Computed values

tetragonal lutetium nickel borocarbide [I4/mmm, tetragonal], +1.5% uniaxial deformation along [001] | AM05 | calculated energy gap: 0.00 eV; vs lab value: unstrained LuNi2B2C (I4/mmm): band gap 0 eV (a metal, no gap)
K2Sn2Se5O [P1] | GW (G0W0 from PBE) | calculated energy gap: 2.48 eV
trigonal Cd6S2SeTe3 [P3m1, trigonal] | M06-2X | calculated energy gap: 3.10 eV
rhombohedral GeMoTe3 [R-3, rhombohedral] | DFT-HSE06 (remark: doubtful) | calculated energy gap: 0.54 eV
trigonal ordered Ga0.5Al0.5N [P3m1, trigonal], at a pressure of 3 GPa | DFT (LDA) | calculated energy gap: 3.13 eV
trigonal ordered Zr0.5Ti0.5SeTe [P3m1, trigonal], +0.5% uniaxial deformation along [11-20] | DFT (LDA) | calculated energy gap: 0.00 eV
orthorhombic germanium dioxide [Pna21, orthorhombic] | DFT-PBEsol | calculated energy gap: 3.59 eV; vs lab value: GeO2 (rutile, P42/mnm): band gap 4.68 eV
Gd3Rb2TlS6 [C2/m] | DFT-r2SCAN | calculated energy gap: 2.39 eV